Measurements on SiC (24-layer polytype, R3m) at ambient pressure find a volume of 10.37 Å³/atom (diffraction). 4H-silicon carbide (under 8 GPa) was studied in Tersoff (force field), where its atomic volume equals 9.8 Å³/atom.

Ti2CN [P4/mmm] (+2% uniaxial strain along [100]) was studied in PET-OMat-S (machine-learned potential), where its atomic volume equals 10.0 Å³/atom.

Hf2Zn [I4/mmm] was studied in DFT (PBE), where its atomic volume equals 19.8 Å³/atom.

ZrWC2 [Pmm2] (-3% uniaxial strain along [001]) was studied in DFT (PBE), where its atomic volume equals 11.7 Å³/atom.